Simulation summary

According to BLYP, the (11-20) surface of LiFeN [P63mc] (5.9 Å film) (remark: doubtful) has a work function of 2.74 eV. At the DFT (LDA) level, a 2D slab of Ge2P2Te [P-3m1, #164] (1-layer-thick film) shows a work function of 5.02 eV. According to DFT-PBE, a (110) slab of AgNi [Pm-3m, #221] (film 17.0 angstroms in thickness) has a work function of 4.53 eV. According to DFT-PBEsol, a (110) film of MnNi2 (about 8 Å thick, with Li for the outermost Ni) has a work function of 3.55 eV. At the DFT-PBEsol level, a (010) slab of TiHfN [Cmmm, #65] (film 3.8 angstroms in thickness) shows a work function of 3.30 eV. According to DFT (LDA), a (100) surface slab of BiIn (approximately 10 Å thick, with As on the outermost Bi sites) has a work function of 4.44 eV. According to DFT (LDA), a (010) slab of TiZrSi4 [Pmmn, #59] (film 3.6 angstroms in thickness) has a work function of 4.40 eV. Experiment gives the (110) surface of Mo (Im-3m) a work function of 4.95 eV ((110) face). At the DFT-r2SCAN level, a (110) slab of Mo (film 20.1 angstroms in thickness) shows a work function of 4.56 eV. At the DFT-r2SCAN level, a (110) slab of D03 Fe3Si (film 5.9 angstroms in thickness) shows a work function of 4.71 eV. According to DFT-PBEsol, a (001) surface slab of Bi2Fe2CuAu (approximately 8 Å thick, with Sb on the outermost Bi sites) has a work function of 4.23 eV. At the DFT-r2SCAN level, a (010) surface slab of RbCs (film thickness ~13 Å, plane indexed on the ordered lattice, Ba replacing the outermost Cs atoms) shows a work function of 2.30 eV. According to DFT-PBE, a (010) slab of Sn2Si2Ge3C [Cm, #8] (film 3.9 angstroms in thickness) has a work function of 4.51 eV. According to WC, a (010) slab of Al3Ni [C2/m, #12] (film 4.2 angstroms in thickness) has a work function of 4.22 eV. According to PBE+D3(BJ), Al_Ge in a sheet of SnGeS4 (with 25% aluminum) has a work function of 6.53 eV. When In (tetragonal, In type, I4/mmm) is measured, the work function is 4.08 eV. At the DFT-PBE level, a (111) slab of In [Im-3m, #229] (film 18.7 angstroms in thickness) shows a work function of 3.74 eV. According to DFT-PBEsol, a (001) slab of rock-salt CdSe (film 11.3 angstroms in thickness) has a work function of 5.10 eV. When the (110) surface of Ta (Im-3m) is measured, the work function is 4.8 eV (bcc, single crystal, (110) face, thermionic emission). According to DFT-r2SCAN, the (110) surface of Ta [Im-3m] (4.7 Å film) has a work function of 4.67 eV. According to DFT (LDA), a (010) surface slab of TiSi (thickness t ≈ 10 Å) has a work function of 3.93 eV. At the DFT-PBE level, a (100) slab of NiCo2Fe3 [Cmmm, #65] (film 3.8 angstroms in thickness) shows a work function of 4.41 eV. In experiments on NbN (phase not stated), the work function is 3.92 eV. At the DFT-PBEsol level, a (10-10) slab of δ′-NbN (film 5.2 angstroms in thickness) shows a work function of 3.65 eV. At the DFT-PBEsol level, a (11-20) slab of TaHf [R-3m, #166] (film 9.1 angstroms in thickness) shows a work function of 3.44 eV. At the PW91 level, the (101) surface of LaRu2P2 [I4/mmm] (3.8 Å film) shows a work function of 4.40 eV. At the DFT-PBEsol level, the (010) surface of ZrP2 [Pnma] (7.0 Å film) shows a work function of 4.48 eV. At the DFT-PBEsol level, the (001) surface of Ni3Ga4 [C2/m] (13.7 Å film) shows a work function of 4.47 eV. According to DFT-PBE, a (100) film of PdSn (about 9 Å thick, with Bi for the outermost Sn) has a work function of 4.12 eV. In the lab, Se (grey, P3121) shows a work function of 5.9 eV. According to r2SCAN+D4, a (110) slab of Se [Pbam, #55] (film 7.2 angstroms in thickness) (remark: doubtful) has a work function of 5.05 eV. At the DFT (LDA) level, the (11-20) surface of ZrBeSi [P63/mmc] (7.4 Å film) shows a work function of 4.51 eV. At the DFT-PBE level, the (001) surface of PtCo2Si6 [Immm] (11.5 Å film) shows a work function of 4.86 eV. According to DFT-PBE, a (001) surface slab of Al2CuAg2 (~9 Å thick ({110} of the parent tetragonal lattice)) has a work function of 4.17 eV. In the lab, VO2 (P21/c) shows a work function of 4.81 eV. According to DFT-PBEsol, a (100) slab of rutile VO2 [P4_2/mnm, #136] (film 4.6 angstroms in thickness) has a work function of 5.38 eV. Measurements on Au (fcc, Fm-3m) find a work function of 5.31 eV ((111) face). At the DFT-PBEsol level, a (111) slab of bcc Au (film 8.4 angstroms in thickness) shows a work function of 5.05 eV. According to DFT-PBEsol, a (10-10) slab of AlIn2P3 [P-3m1, #164] (film 13.0 angstroms in thickness) has a work function of 4.61 eV.